Q: What does optB88-vdW give for α-ThSi2-type LaSi2 (I41/amd)?
A: The lattice constant a is 4.365 Å and the lattice constant c is 13.839 Å.
As measured, it has a = 4.27, c = 13.72 Å (Cc type (ThSi2)).

Q: What does rVV10 give for B1 potassium bromide?
A: The longitudinal speed of sound is 3.25 km/s, the transverse speed of sound is 1.78 km/s and the Debye temperature is 170 K.
Measurements on it find a longitudinal speed of sound of 3.08 km/s (298 K), a transverse speed of sound of 1.7 km/s (at 298 K) and a Debye temperature of 177 K (rock salt).

Task: estimate the vdW-DF3-opt2 result for O'3-sodium nickelate (C2/m).
Answer: energy of formation -1.29 eV/atom

Task: estimate the QSGW with the vertex result for rocksalt yttrium mononitride (structure relaxed at the r²SCAN level).
Answer: calculated band gap 1.57 eV
In the lab, it shows a band gap of 1.5 eV.

Q: What does DFT (LDA) give for LaAl (Cmcm)?
A: The energy of formation is -0.40 eV/atom.

Task: estimate the r2SCAN0 result for NiWO4 (P2/c).
Answer: calculated band gap 5.42 eV
In experiments on it, the band gap is 3.0 eV (monoclinic wolframite, powder, 300 K, optical absorption).

Task: estimate the PBE0 result for GdRh2Si2 (I4/mmm).
Answer: Debye temperature 475 K

Q: What does HSE06 with spin-orbit coupling give for defect chalcopyrite zinc thiogallate (structure relaxed at the r²SCAN level)?
A: The calculated band gap is 3.51 eV.

Q: What does r2SCAN+D4 give for spinel mercury chromium selenide?
A: The lattice constant a is 10.782 Å.
Measurements on it find a = 10.753 Å (spinel, 298 K).

Task: estimate the rev-vdW-DF2 result for perovskite rubidium cobalt fluoride (remark: in its own antiferromagnetic order).
Answer: net moment 0.00 μB/atom

Task: estimate the BLYP result for ICl (iodine chloride) (P2_1/c) (remark: it relaxed far from the starting structure).
Answer: lattice constant a 18.924 Å, lattice constant b 10.387 Å, lattice constant c 12.169 Å and cell angle β 99.26 degrees

Q: What does LAK give for calcite-type manganese(II) carbonate (remark: in its own antiferromagnetic order)?
A: The net moment is 0.00 μB/atom.

Task: estimate the HISS result for La2ZrS5 (Pnma) (on the r2SCAN structure).
Answer: calculated band gap 2.23 eV

Task: estimate the optB86b-vdW result for scheelite-type strontium molybdate.
Answer: energy of formation -2.73 eV/atom
Experiment gives it a formation enthalpy of -371.3 kcal/mol (298 K).

Q: What does BLYP give for orthorhombic beryllium silicon nitride (Pna2_1)?
A: The bulk modulus is 211 GPa.

Q: What does B3LYP give for RbTiO(PO4) (rubidium titanyl phosphate) (Pna2_1)?
A: The volume is 14.3 Å³/atom.
As measured, it has a volume of 14.00 Å³/atom (diffraction).

Task: estimate the r2SCAN+rVV10 result for tetragonal Na3PS4 (P-421c).
Answer: volume 20.8 Å³/atom
Experimentally, it has a volume of 21.44 Å³/atom (300 K, diffraction).

Task: estimate the BLYP result for Na2W2O7 (Cmce).
Answer: volume 15.5 Å³/atom
When it is measured, the volume is 14.36 Å³/atom (diffraction).

Q: What does QSGW with the vertex give for rock-salt LiBr (Fm-3m) (on the r2SCAN structure)?
A: The calculated least direct gap is 7.89 eV.
In experiments on it, the band gap is 7.6 eV (rock salt, mostly low-temperature values).

Task: estimate the rev-vdW-DF2 result for spinel cadmium chromium selenide.
Answer: energy of formation -0.53 eV/atom

Q: What does r2SCAN0 give for wurtzite beryllia (remark: without LO-TO splitting)?
A: The top optical phonon is 920 cm-1.
As measured, BeO (P63mc) has a highest zone-centre phonon of 1097 cm⁻¹ (bromellite, Raman).

Task: estimate the DFT (PBE) result for alpha-manganese(II) sulfide (Fm-3m).
Answer: energy of formation -0.53 eV/atom
As measured, it has a formation enthalpy of -51.2 kcal/mol, or -1.11 eV/atom (α, 298 K).

Task: estimate the r2SCAN+rVV10 result for ReB4 (P63/mmc).
Answer: bulk modulus 325 GPa

Task: estimate the r2SCAN+U result for ilmenite FeTiO3 (R-3) (remark: in its own antiferromagnetic order).
Answer: net moment 0.00 μB/atom